| compound | space group | system | functional | remark | result | measured |
|---|---|---|---|---|---|---|
| BaCaSe2 | P63/mmc | - | PBEsol+D3(BJ) | - | volume 29 Å³/atom | - |
| LuGaB2O6 | R-3 | - | DFT (LDA) | - | hole mass (harmonic mean over directions) 1.786 m_e; shear modulus (Hill average) 88.87 GPa; Young's modulus (Hill average) 232.3 GPa; highest zone-centre vibration of the computed cell 1259 cm⁻¹; energy of mixing from LuBO3 and GaBO3 in the R-3c structure -1.169 meV/atom; Poisson's ratio (Hill average) 0.307 | - |
| Nb2SrBa3O9 | No. 164 | (10-10) biaxial strain, ε = -4.5% | DFT (PBEsol) | - | lowest optical phonon at the zone centre (negative if imaginary) -130.1 cm⁻¹ | - |
| Al2NiLi | No. 225 | - | HISS | - | density of states within about 0.2 eV of the Fermi level 0.186 states/eV per atom; mean Fermi velocity 12.40 10⁵ m/s | - |
| ZnY2GeN4 | No. 82 | - | PET-OMAD-S (machine-learned potential) | without LO-TO splitting | highest zone-center phonon frequency 653 cm-1 | - |
| Al2BAs3 | P3m1 | -1% uniaxial strain along [0001] | DFT (PBEsol) | without LO-TO splitting | highest zone-center phonon frequency 636 cm-1 | - |
| cubic diamond (carbon) | - | uniaxially strained by -1.2% along [111] | HSE12s | - | calculated band gap 5.4 eV | unstrained C (diamond, Fd-3m): band gap = 5.48 eV (298 K) |
| GaScAg2SSe3 | No. 1 | - | SG4 | doubtful | mean electron effective mass 0.79 m_e | - |
| W3Nb5 | No. 123 | - | vdW-DF-cx | - | density of states within about 0.2 eV of the Fermi level 0.863 states/eV per atom | - |
| YPtAu2 | I4/mmm | - | DFT (r2SCAN) | - | resistivity times mean free path, ρλ (in the basal plane) 15.01 10⁻¹⁶ Ω m²; resistivity times mean free path, ρλ (along c) 15.67 10⁻¹⁶ Ω m² | - |
| Sc2TiRh3 | Cmmm | - | DFT (PBEsol) | - | lowest optical phonon at the zone centre (negative if imaginary) 90.04 cm⁻¹ | - |
| Li2ZrCl6 (lithium hexachlorozirconate) | No. 148 | - | r2SCAN+D3(BJ)-ATM | - | lowest optical phonon at the zone centre (negative if imaginary) 94.65 cm⁻¹; mean electronic relative permittivity 3.136; long-wavelength refractive index (mean over directions) 1.771; birefringence (extraordinary less ordinary index) -0.097 | - |
| GaInAsP | No. 115 | uniaxially strained by +1.5% along [001] | HISS | - | volume 24 Å³/atom | - |
| In2ScGaN4 | No. 65 | - | DFT (PBEsol) | - | lowest optical phonon at the zone centre (negative if imaginary) -34.59 cm⁻¹ | - |
| YRuIrSi2 | I-4m2 | - | DFT (r2SCAN) | - | phonon-limited resistivity at 300 K 11 μΩ cm | - |
| VAu3Se4 | No. 215 | (110)-plane biaxial strain: +1.5%, cell clamped out of plane | DSH | - | calculated smallest direct gap 1.879 eV | - |
| GaCoIr2 | No. 123 | - | PBEsol+SOC | not the ground state | net magnetic moment 0.4 μB/atom | - |
| Ta2O5 (ditantalum pentoxide) | No. 12 | (100) biaxial strain, ε = -2% | DFT (PBEsol) | - | volume 17 Å³/atom | unstrained Ta2O5 (Pmmm): volume = 12.73 Å³/atom (diffraction) |
| NiTi6As2 | No. 189 | - | DFT (LDA) | - | formation energy -0.7 eV/atom | - |
| Al4PAs3 | No. 115 | - | DFT (LDA) | - | elastic constant C33 116.9 GPa; elastic constant C44 56.10 GPa; Poisson's ratio (Hill average) 0.268; Vickers hardness (empirical estimate) 6.512 GPa; longitudinal speed of sound in a polycrystal 6.251 km/s; transverse speed of sound in a polycrystal 3.517 km/s | - |
| PbAs2S4 | No. 166 | - | rev-vdW-DF2 | - | formation energy -0.3 eV/atom | - |
| La2Ni2O3N | Fmmm | - | DFT (r2SCAN) | - | net magnetic moment 0.2 μB/atom | - |
| WHf2Sb | No. 123 | - | TPSS | - | volume 20 Å³/atom | - |
| Sn2Ba4SeS7 | No. 1 | - | PET-OMat-S (machine-learned potential) | - | lowest optical phonon at the zone centre (negative if imaginary) 47.63 cm⁻¹ | - |
| Tl4As3Bi | No. 215 | - | PBEsol+D3(BJ) | - | volume 31 Å³/atom | - |
| KBrF | No. 139 | - | DFT (PBEsol) | - | mean electronic relative permittivity 2.854; long-wavelength refractive index (mean over directions) 1.689; birefringence (extraordinary less ordinary index) 0.431 | - |
| Al2In3N5 | No. 44 | - | hybrid DFT (HSE06) | - | calculated band gap 1.8 eV | Al0.40In0.60N (alloy, P63mc): optical gap = 2.3 eV (film, 298 K, apparent gap, high residual carrier concentration, optical transmittance) |
| GaAg2Y3 | No. 123 | - | DFT (r2SCAN) | - | density 6.512 g/cm³; mean distance to the nearest neighbour 3.115 Å; lattice constant a 3.594 Å; lattice constant c 10.90 Å; mean distance from the Ag site to its 8 nearest neighbours 3.139 Å | - |
| LaCoPoO6 | P312 | +3% biaxial strain in the (0001) plane | DFT (r2SCAN) | without LO-TO splitting | highest zone-center phonon frequency 641 cm-1 | - |
| ZnAuNiY | No. 160 | - | HISS | - | volume 18 Å³/atom | - |
| PtWTi2 | No. 225 | - | DFT (PBEsol) | - | mean Fermi velocity 3.711 10⁵ m/s; shear modulus (Hill average) 99.75 GPa; Young's modulus (Hill average) 259.7 GPa; elastic constant C11 364.3 GPa; elastic constant C12 145.3 GPa; elastic constant C44 93.74 GPa | - |
| CsRb3AuICl2 | Pm | - | DFT (r2SCAN) | - | mean distance from the Cs site to its 6 nearest neighbours 3.578 Å | - |